[PBE] Li2RhPtGa4 (space group R-3m): density of states within about 0.2 eV of the Fermi level = 0.332 states/eV per atom
[PBEsol] scandium fluoride (ScF₃) (space group #167): volume = 16.3 Å³ per atom [observed: ScF3 (Pm-3m): volume = 16.15 Å³/atom (300 K, diffraction)]
[PBE+D3(BJ)] BiSbSTe₂ (space group #160), (0001) biaxial strain, ε = +2.4%: mean electron effective mass = 0.17 electron masses
[HSEsol] Ag2GaAlS4 (space group Ama2) (remark: doubtful: it includes the strain energy of another functional's geometry): energy relative to the I-4 order = 102.7 meV/atom
[r2SCAN] PbBi₂Te₄, 2D sheet: mean distance to the nearest neighbour = 3.142 Å, height between the outermost atoms = 11.36 Å, lattice constant a = 4.458 Å, mean distance from the Pb site to its 6 nearest neighbours = 3.241 Å
[PET-MAD-S 1.6 (machine-learned potential)] Li2S3 (space group Cmc21): bulk modulus = 26 GPa
[SevenNet-l3i5 (machine-learned potential)] Sn3GeO8 (space group Pmmm): energy relative to the Immm order = 18.87 meV/atom
[HSE06@PBE] Ga₃TeSeS, 2D sheet: theoretical smallest direct gap = 2.510 eV
[PBE] Sr2TiNbO6 (space group P4/mmm), +1.5% uniaxial strain along [100]: density of states within about 0.2 eV of the Fermi level = 0.208 states/eV per atom, energy relative to the unstrained cell = 2.348 meV/atom, uniaxial stress, positive in tension = 4.067 GPa
[PBE] FeSi2 (space group P4/mmm), +0.75% uniaxial strain along [100]: density of states within about 0.2 eV of the Fermi level = 0.388 states/eV per atom, mean Fermi velocity = 2.285 10⁵ m/s, energy relative to the unstrained cell = 0.623 meV/atom, uniaxial stress, positive in tension = 2.177 GPa
[PBEsol] GeSi₂N₄ (space group #11), (010) biaxial strain, ε = +0.5%: mean electron effective mass = 0.43 electron masses
[PBE] Mg₂CdIn₂SiO₈ (space group #8), +1.6% equibiaxial strain in (001), other strain components zero: mean electron effective mass = 0.25 electron masses
[r2SCAN] cadmium fluoride (CdF₂), 2D sheet, uniaxial strain εxx = +1.6%, x ∥ shortest lattice vector: electron affinity = 4.55 eV
[HSE06@PBE] ordered Ga₁.₅Al₀.₅O₃ (space group #8), uniaxially strained by +2% along [010], zero transverse strain: theoretical smallest direct gap = 4.332 eV [observed: Ga1.5Al0.5O3 (alloy, monoclinic beta, C2/m): band gap = 5.15 eV (film, XPS energy loss onset)]
[PBEsol] MoGeSi (space group #123): density of states within about 0.2 eV of the Fermi level = 0.148 states/eV per atom
[TPSS] FeBN2 (space group P-6m2): density of states within about 0.2 eV of the Fermi level = 0.449 states/eV per atom, mean Fermi velocity = 3.120 10⁵ m/s
[r2SCAN] MgZnGe₂O₄ (space group #6), 58% unlike-species pairs, Pm ordering: volume = 13.6 Å³ per atom
[SevenNet-0 (machine-learned potential)] MnZn₄S₅ (space group #186) (remark: without LO-TO splitting): highest zone-center phonon frequency = 299 cm⁻¹
[rev-vdW-DF2] 1T-molybdenum ditelluride: density = 7.642 g/cm³, mean distance to the nearest neighbour = 2.745 Å, lattice constant a = 3.508 Å, lattice constant c = 7.161 Å, shortest distance from Mo to another atom = 2.745 Å [observed: MoTe2 (hexagonal, P63/mmc): density = 7.7 g/cm³ (298 K)]
[HSE06] WMo₂S₆, 2D sheet, in-plane strain: +1.2%, biaxial: ionization potential = 6.25 eV
[PBE+U] Mn₃Ru₄AgO₁₂ (space group #204): formation energy = -1.50 eV per atom
[PBE] vanadium diselenide (VSe₂), 2D sheet, in-plane strain: -1%, biaxial: lowest optical phonon at the zone centre (negative if imaginary) = 120.1 cm⁻¹
[r2SCAN] CsCl-type ScCd: volume = 21.9 Å³ per atom
[PBE] Pb3Sn2Se2Te3 (space group I4mm), at 2 GPa: change in volume = -4.950 %
[rigid-ion Morse (force field)] Ca₂SnZrO₆ (space group #225), under 5 GPa pressure: volume = 13.1 Å³ per atom
[RPBE] beta-copper(I) chloride, uniaxial [1-100] strain of +0.8%: theoretical smallest direct gap = 0.570 eV [observed: unstrained CuCl (F-43m): band gap = 3.4 eV (0 K)]
[PBEsol] ScCu₂GaO₄ (space group #164): elastic constant C33 = 440.7 GPa, elastic constant C44 = 22.87 GPa, Poisson's ratio (Hill average) = 0.353, longitudinal speed of sound in a polycrystal = 6.400 km/s, transverse speed of sound in a polycrystal = 3.052 km/s, elastic Debye temperature = 449.0 K
[rSCAN] WMo₃Ag₂Pt₂ (space group #25): density of states within about 0.2 eV of the Fermi level = 0.501 states/eV per atom
[EAM (force field)] W2CoPt (space group Pmm2), at 2 GPa: volume = 15.2 Å³ per atom
[rev-vdW-DF2] Ga₂PCl (space group #187): density = 2.977 g/cm³, mean distance to the nearest neighbour = 2.475 Å, lattice constant a = 3.856 Å, lattice constant c = 17.84 Å, mean distance from the P site to its 3 nearest neighbours = 2.278 Å
[SevenNet-0+D3(BJ) (machine-learned potential)] K₂PbGeO₄ (space group #5): shear modulus (Hill average) = 14.19 GPa, Young's modulus (Hill average) = 37.57 GPa, Poisson's ratio (Hill average) = 0.324, longitudinal speed of sound in a polycrystal = 3.309 km/s, transverse speed of sound in a polycrystal = 1.689 km/s, elastic Debye temperature = 216.5 K
[r2SCAN] MgCd₂Zn₃O₆ (space group #8): volume = 13.2 Å³ per atom